Calculated properties

Q: What does PBEsol give for Li14Mn2O9 (space group P-3, #147) (+3% biaxial strain parallel to (0001))?
A: The largest single-site spin moment (m_max) is 3.810 μ_B, the strain energy is 6.973 meV atom⁻¹ and the average in-plane stress (tensile positive) is 3.897 GPa.

Q: What does mBJ give for Sr3Sc2O6 (space group I4/mmm, #139)?
A: The harmonic average of the effective mass of holes over crystal directions is 1.500 m_e.

Task: estimate the TM result for Hf3TaSe7Te (space group P3m1, #156).
Answer: average DOS within approximately ±0.4 eV of the Fermi level 0.265 states/eV per atom

When BaMoO4 (I41/a) is measured, the optical gap is 4.43 eV (at an unstated temperature, by optical absorption, on a single crystal).
Q: What does DD-r2SCANH give for scheelite-type barium molybdate (space group I4_1/a, #88)?
A: The computed band-gap energy is 7.04 eV.

Q: What does SevenNet-0 (machine-learned potential) give for Pb2RuTaO6 (space group P4/mmm, #123) (external pressure of 10 GPa)?
A: The volume is 12.7 A^3/atom.

Q: What does HSE06 give for BaYbCu2Se2F2 (space group P4mm, #99) (at the lattice parameters of BaEuCu2Se2F2)?
A: The optical transition energy (median) is 6.601 eV.

Q: What does Stillinger-Weber (force field) give for CdHgZnSe3 (space group P3m1, #156)?
A: The C44 is 21.21 GPa, the Poisson's ratio (Voigt–Reuss–Hill average) is 0.306, the isotropic aggregate VP is 3.738 km/s, the polycrystalline shear wave velocity is 1.976 km/s and the Debye temperature (elastic) is 221.8 K.

Task: estimate the RPA@r2SCAN result for HfV3 (space group P4/nmm, #129) (remark: doubtful: it includes the strain energy of another functional's geometry).
Answer: ΔEf 0.09 eV/atom

Task: estimate the HSE06 result for Ca2Rh (space group Pnma).
Answer: computed band-gap energy 0.00 eV

Q: What does PBEsol give for MnBAsO (space group Pmc2_1, #26) (external pressure of 3 GPa)?
A: The largest single-site spin moment (m_max) is 3.302 μ_B.

Task: estimate the HSE06 result for Rb2NaSbO4 (space group I-4, #82).
Answer: computed smallest direct gap 4.439 eV

Task: estimate the r²SCAN result for SrAuBi (space group P6_3/mmc, #194) (at the lattice parameters of CaAuBi).
Answer: average nearest-neighbour interatomic distance 2.993 Å and mean Sr-site bond distance (CN = 12) 3.451 Å